DFT results

With DFT (PBE), we obtain for cubic Laves phase Al$_{2}$La a volume per atom of 23 Å³/atom.
With DFT (PBEsol), we obtain for hcp Ag (at 4.5 GPa) a volume per atom of 16 Å³/atom. In the lab, Ag (P63/mmc) at ambient pressure shows a volume of 17.81 Å³/atom (diffraction).
Calculations on RuMoCSi (P3m1) with DFT (PBEsol) yield a volume per atom of 12 Å³/atom.
With DFT (PBE), we obtain for Pt (Fm-3m) (+1.2% biaxial strain in the (001) plane) a volume per atom of 16 Å³/atom. Experimentally, unstrained Pt (Fm-3m) has a volume of 15.08 Å³/atom (diffraction).
With CHGNet 0.3.0 (machine-learned potential), we obtain for hcp Hf (P63/mmc) (at 4 GPa) a volume per atom of 21 Å³/atom. Measurements on Hf (P63/mmc) at ambient pressure find a volume of 22.35 Å³/atom (diffraction).
With DFT (r2SCAN), we obtain for trigonal Ge$_{3}$Si (P3m1, No. 156) (-1.5% biaxial strain in the (0001) plane) a volume per atom of 21 Å³/atom.
Calculations on CdTe (at 4 GPa) with DFT (PBE) yield a volume per atom of 34 Å³/atom. Experiment gives CdTe (F-43m) at ambient pressure a volume of 34.01 Å³/atom (diffraction).
Calculations on rock-salt TiC with GFN1-xTB (tight binding) yield a volume per atom of 10 Å³/atom. In the lab, TiC (Fm-3m) shows a volume of 10.13 Å³/atom (diffraction).
With PET-MAD-S 1.6+D3(BJ) (machine-learned potential), we obtain for orthorhombic Li$_{2}$NaF$_{3}$ (Immm, No. 71) a volume per atom of 9 Å³/atom.
Calculations on zinc-blende BeSe (F-43m) with PET-OMat-S (machine-learned potential) yield a volume per atom of 17 Å³/atom.
Calculations on rock-salt ScAs (Fm-3m) (at 4 GPa) with MACE-MPA-0 (machine-learned potential) yield a volume per atom of 20 Å³/atom. In the lab, ScAs (Fm-3m) at ambient pressure shows a volume of 20.39 Å³/atom (diffraction).
Calculations on fcc Li (+2.4% biaxial strain in the (110) plane) with MEAM (force field) yield a volume per atom of 22 Å³/atom. As measured, unstrained Li (Fm-3m) has a volume of 21.35 Å³/atom (diffraction).
With PW91, we obtain for AgSn2 (Fm-3m) a volume per atom of 26 Å³/atom.
Calculations on hexagonal Cu$_{2}$Li (P6/mmm, No. 191) with PBE+D3(BJ) yield a volume per atom of 12 Å³/atom.
With PET-OMAD-S (machine-learned potential), we obtain for half-Heusler SnNiZr a volume per atom of 19 Å³/atom. In the lab, it shows a volume of 18.91 Å³/atom (diffraction).
Calculations on trigonal Ga$_{2}$PSb (P3m1, No. 156) with PET-OMAD-S (machine-learned potential) yield a volume per atom of 24 Å³/atom.
Calculations on rock-salt PbSe (at 6 GPa) with DFT (PBE) yield a volume per atom of 27 Å³/atom. When PbSe (Fm-3m) at ambient pressure is measured, the volume is 28.45 Å³/atom (120 K, diffraction).
With PBE+D3, we obtain for trigonal MgGeN$_{2}$ (P3m1, No. 156) (+3% biaxial strain in the (0001) plane) a volume per atom of 13 Å³/atom.
With DFT (PBEsol), we obtain for CuAu-ordered InGaP2 (P-4m2) a volume per atom of 23 Å³/atom.
Calculations on tetragonal MgNaAs (P4/nmm, No. 129) (-2% biaxial strain in the (001) plane) with PET-OMat-S (machine-learned potential) yield a volume per atom of 23 Å³/atom. In the lab, unstrained MgNaAs (P4/nmm) shows a volume of 23.18 Å³/atom (diffraction).
Calculations on cubic Pd$_{3}$AgMg$_{4}$Sb$_{4}$ (P$\bar{4}$3m, No. 215) with DFT (PBEsol) yield a volume per atom of 21 Å³/atom.
Calculations on rhombohedral ScKTe$_{2}$ (R$\bar{3}$m, No. 166) with DFT (LDA) yield a volume per atom of 30 Å³/atom.
Calculations on Rh (Fm-3m) with DFT (PBE) yield a volume per atom of 14 Å³/atom. Experimentally, it has a volume of 13.75 Å³/atom (diffraction).
Calculations on tetragonal WTaMo$_{2}$N$_{2}$ (P4mm, No. 99) with r²SCAN+SOC yield a volume per atom of 12 Å³/atom.
With DFT (PBEsol), we obtain for rhombohedral AlBP$_{2}$ (R3m, No. 160) a volume per atom of 16 Å³/atom.
With DFT (PBE), we obtain for β-cristobalite-type GeO$_{2}$ (I$\bar{4}$2d, No. 122) a volume per atom of 17 Å³/atom. Experiment gives GeO2 (P42/mnm) a volume of 9.26 Å³/atom (diffraction).
Calculations on tetragonal MoNbTa (I4mm, No. 107) with DFT (PBEsol) yield a volume per atom of 17 Å³/atom.
With DFT (PBEsol), we obtain for TiTaAl2 (I4/mmm) a volume per atom of 16 Å³/atom.
With DFT (LDA), we obtain for Au (Fm-3m) (at 3 GPa) a volume per atom of 16 Å³/atom. As measured, Au (Fm-3m) at ambient pressure has a volume of 16.88 Å³/atom (293 K, diffraction).
With AM05, we obtain for B1 YN a volume per atom of 14 Å³/atom. In the lab, it shows a volume of 14.65 Å³/atom (diffraction).
With DFT (PBE), we obtain for zinc-blende CdS (F-43m) a volume per atom of 26 Å³/atom. Experimentally, it has a volume of 24.81 Å³/atom (diffraction).
With DFT (PBEsol), we obtain for zinc-blende ZnS (at 4.5 GPa) a volume per atom of 18 Å³/atom. When ZnS (F-43m) at ambient pressure is measured, the volume is 19.78 Å³/atom (diffraction).